CuAu-ordered InGaP2 by DFT-LDA → calculated band gap 0.8 eV [observed: InGaP2 (phase not stated): band gap = 1.83 eV (p-type layer in tandem cell)]
DyMn2C2 (Fddd) by DFT (PBE) → E_f -0.3 eV per atom
CuGeO2 (P4/nmm), on the lattice of SnGeO2 by rVV10 → average nearest-neighbour interatomic distance 2.039 Å, ⟨dNN⟩ (Cu site, 4-fold coordination) 1.929 Å
Ba2HfPbO6 (P4/mmm) by DFT-LDA (remark: doubtful) → static dielectric constant ε0 49
Co3Cu2 (Immm), ε_[100] = -0.8%, uniaxial by MACE-MPA-0 (machine-learned potential) → strain energy Es 0.477 meV atom⁻¹, uniaxial stress (+ tensile, − compressive) -1.709 GPa
Pt2Pd2GeSi3 (Pm), at a pressure of 5 GPa by r2SCAN meta-GGA → mean atomic volume 15 Å³ per atom
SnSb2S2Te2, sheet, -1% biaxial strain in its plane by HSE06@PBE → calculated band gap 0.6 eV
Sn4Ge3Si5 (Cm), (010)-plane biaxial strain: +1% by PET-OMAD-S (machine-learned potential) → mean atomic volume 28 Å³ per atom
InSb-I by revTPSS → mean atomic volume 35 Å³ per atom [observed: volume = 33.85 Å³/atom (diffraction)]
L12 YPd3 (Pm-3m) by PET-OMat-S (machine-learned potential) → polycrystalline P-wave velocity 4.369 km/s, isotropic aggregate VS 2.230 km/s, θD^el 286.2 K [observed: Debye temperature = 312 K (polycrystal, calorimetric, low-temperature specific heat)]
alpha-quartz SiO2, (0001)-plane biaxial strain: +1.6% by non-SCC DFTB (tight binding) → strain energy Es 1.445 meV atom⁻¹, average of the two in-plane principal stresses (tension taken as positive) 1.139 GPa
D022 TiAl3, (001)-plane biaxial strain: -1.5% by DFT (PBEsol) → average DOS within approximately ±0.2 eV of the Fermi level 0.397 states/eV per atom, Fermi-surface average of vF 4.918 10⁵ m/s, strain energy Es 6.719 meV atom⁻¹, average of the two in-plane principal stresses (tension taken as positive) -4.378 GPa
CuCo7 (P4/mmm) by DFT (PBE) → mean atomic volume 11 Å³ per atom
tetragonal BaO2 (I4/mmm), (100)-plane biaxial strain: +1.6% by PBE+D3(BJ) (remark: without LO-TO splitting) → highest optical phonon frequency at Γ 872 cm-1 [observed: unstrained BaO2 (I4/mmm): highest zone-centre phonon = 843 cm⁻¹ (powder, Raman)]
SiGe (Cm) by PET-MAD-S 1.6 (machine-learned potential) → mean atomic volume 21 Å³ per atom
Ru3Ir (Pmm2) by PET-OMat-S (machine-learned potential) → E_f 0.0 eV per atom